PET-OMAD-S (machine-learned potential) predicts that ZrNb₂V₃N₆ (zirconium niobium vanadium nitride) (space group P3m1) (uniaxially strained by -1% along [0001]) has an atomic volume of 9.6 Å³ per atom.
DFT (PBEsol) gives monoclinic tungstic oxide (space group P2₁/c) an atomic volume of 13.7 Å³ per atom. Measurements on it find a volume of 13.22 Å³/atom (diffraction).
PBE+D3(BJ) gives WS2 (space group P63/mmc) (+1.2% biaxial strain in the (0001) plane) an atomic volume of 17.7 Å³ per atom. In the lab, unstrained WS2 (P63/mmc) shows a volume of 17.68 Å³/atom (diffraction).
RPBE gives Ta₃Hg intermetallic (space group Pm3̄m) an atomic volume of 18.8 Å³ per atom.
DFT (r2SCAN) predicts that Pb₂HfTiO₆ (lead hafnium titanium oxide) (space group Fm3̄m) (ε_biax = +1% in the (001) plane) has an atomic volume of 13.2 Å³ per atom.
DFT (PBE) predicts that Ga₂NP (space group P3m1) has an atomic volume of 16.1 Å³ per atom.
PET-OMAD-S (machine-learned potential) gives InGa2N3 (space group Cm) (-1% biaxial strain in the (001) plane) an atomic volume of 12.6 Å³ per atom.
DFT (PBEsol) gives Y₃CF₅ (space group P6̄2m) an atomic volume of 14.2 Å³ per atom.